Simulation summary

Q: What does PBEsol give for CrNTi in P4/nmm?
A: The bulk modulus B is 278 GPa.

Q: What does PBEsol give for BGe$_{2}$Ru$_{2}$Sr in P4/mmm (remark: without LO-TO splitting)?
A: The top zone-centre optical mode is 548 cm^-1.

Q: What does MS-B86bl give for Co4PtNi in P6/mmm?
A: The net magnetic moment μ is 1.5 μB per atom.

Task: estimate the MACE-MPA-0+D3(BJ) (machine-learned potential) result for LuTaO4 in Cmc21.
Answer: atomic volume 13 Å3/atom
Experimentally, LuTaO4 (P2/c) has a volume of 11.92 Å³/atom (diffraction).

Q: What does GAM give for Hg$_{4}$MgSeTe$_{4}$ in R3m (remark: without LO-TO splitting)?
A: The top zone-centre optical mode is 253 cm^-1.

Q: What does LDA give for K2SnPbF6 in Pm (remark: doubtful)?
A: The orientationally averaged effective hole mass (harmonic average) is 2.475 mₑ.

Q: What does LDA give for AgAlS2 in P-4m2 (remark: doubtful: it includes the strain energy of another functional's geometry)?
A: The formation enthalpy is -0.8 eV per atom.

Task: estimate the HSE06 result for AsCa$_{2}$Ge$_{2}$PRu$_{4}$ in Amm2.
Answer: calculated bandgap energy 0.0 eV

Q: What does r2SCAN+rVV10 give for 1T-MnSe$_{2}$ (remark: without LO-TO splitting)?
A: The top zone-centre optical mode is 293 cm^-1.

Q: What does r2SCAN give for FrHgLiTe$_{2}$ in I$\bar{4}$m2 (remark: doubtful)?
A: The total (electronic + ionic) dielectric constant is 13.

Task: estimate the HSE06 result for OsGa in Pm-3m (remark: without LO-TO splitting).
Answer: top zone-centre optical mode 209 cm^-1

Task: estimate the r2SCAN+SOC result for Cs$_{4}$H$_{4}$PdPt in Cmmm.
Answer: orientationally averaged effective hole mass (harmonic average) 0.988 mₑ and energy relative to the composition-weighted average of Cs$_{2}$PdH$_{2}$ and Cs$_{2}$PtH$_{2}$ in their I4/mmm forms -0.452 meV atom⁻¹